First-principles data

Q: What does PBEsol give for Si (Ia-3) (+1.2% uniaxial strain along [001])?
A: The average volume per atom is 18.1 A^3/atom.
In the lab, unstrained Si (Ia-3) shows a volume of 18.26 Å³/atom (diffraction).